crystal	symmetry	case	observed	theory	remark	result
titanium disulfide (TiS2)	R3m	isolated sheet, 1L	-	r²SCAN+D3(BJ)	-	electron affinity χ 6.0 eV
CdHgZn3Te5	Cm	-	-	Stillinger-Weber (force field)	-	incompressibility 48 GPa
Ti2In	Cmcm	magnesium-on-indium substitution, on 1 of 12 sublattice sites	-	HISS	-	density of states N(E) averaged over approximately EF ± 0.4 eV 0.536 states/eV per atom
TaIr	Pmma	-	-	r²SCAN+rVV10	-	density of states N(E) averaged over approximately EF ± 0.4 eV 0.722 states/eV per atom
Cu2C3S3	P-1	-	-	GGA-PBEsol	-	density of states N(E) averaged over approximately EF ± 0.4 eV 0.216 states/eV per atom; polycrystalline shear modulus in the Voigt-Reuss-Hill approximation 24.03 GPa; VRH-averaged elastic modulus E 63.66 GPa; isotropic Poisson ratio (VRH) 0.325
Rb2KAg3C6	C2/m	-	-	GGA-PBEsol	-	ΔEf 0.4 eV atom⁻¹
Mn3Fe2Co2(11-20) surface	R-3m	t_film = 6.1 Å	-	PBEsol+DMFT	-	long-time d-shell moment in the paramagnet (maximum over sites) 3.248 μB; largest instantaneous d-shell magnetic moment 3.492 μB
SrScHfPt2(100) surface	I-4m2	t_film = 6.8 Å	-	r²SCAN	-	surface energy σ 1.4 J/m²
In2CrMnO6	P1	neutral vacant oxygen site (site 1 of 6), 30-atom supercell	-	PBEsol+DMFT	-	long-time d-shell moment in the paramagnet (maximum over sites) 4.643 μB; largest instantaneous d-shell magnetic moment 4.686 μB
digallium pentatelluride (Ga2Te5)	I4/m	aluminum-on-tellurium substitution (4-fold site), on 1 of 20 sublattice sites	Ga2Te5 (I4/m): smallest direct gap = 1.36 eV (film, optical absorption corrected for scattering)	HSE	-	calculated largest Eg near the Fermi energy 1.195 eV; calculated HOMO-LUMO gap 0.000 eV
ZnIn13P10As4	C2	-	-	AM05	-	calculated largest Eg near the Fermi energy 0.277 eV; calculated HOMO-LUMO gap 0.000 eV
Be26AsTe25	R3	-	-	HSE06+D3(BJ)	-	calculated largest Eg near the Fermi energy 2.374 eV; calculated HOMO-LUMO gap 0.000 eV
Ca3Mg2Ag	P4/mmm	manganese-on-magnesium substitution, on 1 of 8 sublattice sites	-	HSE	-	density of states N(E) averaged over approximately EF ± 0.4 eV 0.634 states/eV per atom; spin polarization near the Fermi level -1.45 %; total spin moment per cell 4.767 μB; maximum local spin moment 4.948 μB
LuSeO3Cl(010) surface	Pnma	t_film = 3.4 Å	-	GGA-PBEsol	-	VBM depth below vacuum 7.2 eV
rhombohedral boron nitride	-	-	a = 2.504, c = 10 Å (r-BN, 298 K, X-ray structural analysis)	r²SCAN+rVV10	-	unit cell dimension a 2.500 angstrom; c lattice constant 9.760 angstrom
Ag2BiSbSe4	Imma	tellurium-on-selenium substitution (next to 3 Ag, 1 Bi and 2 Sb), on 1 of 16 sublattice sites	-	r²SCAN+SOC	doubtful: it includes the strain energy of another functional's geometry	energy of substitution 0.3 eV